Crystal	Symmetry	System	Theory	Remark	Result	experimental value
ScTa2Ga4	I4/mmm, no. 139	(101) surface plane, 4.2 Å film	MACE-MPA-0 (machine-learned potential)	-	surface energy γ 1.36 J/m2	-
Sb2Te3	P-3m1, no. 164	sheet, 1 layer	HISS	-	electron affinity (EA) 4.13 eV	-
Ba2PtGa	R3m	-	HSE	-	calculated band-gap energy 0.00 eV	-
Ca2ZnCu11Ge4	I4/mmm	-	GGA-PBEsol	-	density of states within about 0.4 eV of the Fermi energy 0.303 states/eV per atom; Voigt–Reuss–Hill shear modulus 39.81 GPa; Young's modulus (Voigt–Reuss–Hill average) 106.0 GPa; max. Γ phonon freq. (computed cell) 285.6 cm-1; ν (Hill average) 0.332	-
YRh2GaSi	P4/nmm, no. 129	(100) surface plane, 4.1 Å film	GGA-PBEsol	-	surface energy γ 1.66 J/m2	-
IrRh2In4	R-3m	(10-11) surface, 3.8 Å film	GGA-PBEsol	-	surface energy γ 1.35 J/m2	-
ScAl4As3Se3	Pmm2, no. 25	-	r²SCAN	-	Voigt–Reuss–Hill shear modulus 19.83 GPa; Young's modulus (Voigt–Reuss–Hill average) 52.13 GPa; Al5As3Se3–Sc5As3Se3 mixing energy (Pmm2 endmembers as reference) 57.35 meV per atom; ν (Hill average) 0.315; polycrystalline longitudinal sound velocity 4.476 km/s; polycrystalline transverse sound velocity 2.328 km/s	-
C	P6/mmm, no. 191	sheet, 4 layers	rMGGAC	doubtful	workfunction 4.26 eV	C (graphene, P63/mmc): work function 4.34 eV (monolayer, film)
SrAgBiSe3	P21/m, no. 11	(010) surface plane, 4.2 Å film	rev-vdW-DF2	doubtful: it includes the strain energy of another functional's geometry	surface energy γ 0.52 J/m2	-
ZnSnBi2	I-42d	(110) surface, 4.6 Å film	r²SCAN	-	electron affinity (EA) 4.11 eV	-
BaCuSn	C2/m, no. 12	(010) surface plane, 8.7 Å film	N12	-	workfunction 2.86 eV	-
thortveitite-type Lu2Si2O7	-	Ta replacing Lu (TaLu), 1 in 6	DSH	-	calculated widest DOS gap near the Fermi level E_F 4.747 eV; calculated electronic gap between occupied and empty levels 3.366 eV; net spin magnetic moment per cell 2 Bohr magnetons; largest local spin magnetic moment μ_spin 1.093 Bohr magnetons	undoped Lu2Si2O7 (C2/m): optical gap 7.15 eV (10 K, exciton peak in synchrotron VUV luminescence excitation)